C6H8N3O9PPb (P-1): calculated and measured properties

### Volume
| source | value | notes |
|---|---|---|
| expt. | 11.02 Å³/atom | 213 K, diffraction |
| r²SCAN+rVV10 | 10.55 Å³/atom | calculated |